Calculated properties

At the r2SCAN+rVV10 level, Bi2IrTe5 [P-3, no. 147] shows an atomic volume of 33.3 A^3/atom.
According to DFT (r2SCAN), Zr3VPd4Pb4 [P-43m, no. 215] has an atomic volume of 21.9 A^3/atom.
At the DFT (r2SCAN) level, Mg3B7O13Cl [F-43c, no. 219] shows an atomic volume of 9.1 A^3/atom. In the lab, it shows a volume of 9.23 Å³/atom (diffraction).
At the DFT (r2SCAN) level, MnFeHfN3 [Cm, no. 8] shows an atomic volume of 11.8 A^3/atom.
According to DFT (r2SCAN), Sc2InO2 [I4/mmm, no. 139] has an atomic volume of 17.5 A^3/atom.
According to hybrid DFT (HSE06), Ga5As3P2 [C2] has an atomic volume of 21.9 A^3/atom.
According to DFT (r2SCAN), Ba2Ge [P-62m, no. 189] has an atomic volume of 38.7 A^3/atom. Experimentally, Ba2Ge (Pnma) has a volume of 38.42 Å³/atom (diffraction).
At the DFT (r2SCAN) level, pyrochlore calcium pyroantimonate shows an atomic volume of 12.6 A^3/atom. In the lab, it shows a volume of 12.27 Å³/atom (diffraction).
According to r2SCAN+U, MnScVO5 [C2/c, no. 15] has an atomic volume of 13.3 A^3/atom.
According to r2SCAN+rVV10, Te2S4 [Cmc21, no. 36] (without spin polarization) has an atomic volume of 27.1 A^3/atom.
According to r2SCAN+rVV10, TaBF8 [C2/m, no. 12] has an atomic volume of 13.3 A^3/atom.
According to DFT (r2SCAN), Co12Rh3Pt [Im-3m, no. 229] has an atomic volume of 12.0 A^3/atom.
At the DFT (r2SCAN) level, CoVWN4 [P2/m, no. 10] shows an atomic volume of 10.4 A^3/atom.
At the DFT (r2SCAN) level, Sc16IrGa6Al9 [Fm-3m, no. 225] shows an atomic volume of 18.8 A^3/atom.
At the DFT (r2SCAN) level, BaNiTe3 [C2/m, no. 12] shows an atomic volume of 31.1 A^3/atom.
According to DFT (r2SCAN), NiSi3 [P63/mcm, no. 193] has an atomic volume of 15.4 A^3/atom.
At the rev-vdW-DF2 level, PoTeSe [Cmc21, no. 36] shows an atomic volume of 36.1 A^3/atom.
At the DFT (r2SCAN) level, SrCoPd [P-3m1, no. 164] shows an atomic volume of 25.2 A^3/atom.
According to DFT (r2SCAN), Sr5Sn2Ge [I4/mcm, no. 140] has an atomic volume of 36.5 A^3/atom.
At the revTPSS level, ScFe2Al4 [I4/mmm, no. 139] shows an atomic volume of 14.4 A^3/atom.
At the r2SCAN+rVV10 level, In2GeTe4 [P-3, no. 147] shows an atomic volume of 32.8 A^3/atom.
At the DFT (r2SCAN) level, V5Au2Ge [I4/mcm, no. 140] shows an atomic volume of 15.3 A^3/atom.
At the hybrid DFT (HSE06) level, BaV3NS4 [Pmmn, no. 59] shows an atomic volume of 18.9 A^3/atom.
At the r2SCAN+rVV10 level, CuAu2TiSe4 [P-3] shows an atomic volume of 25.1 A^3/atom.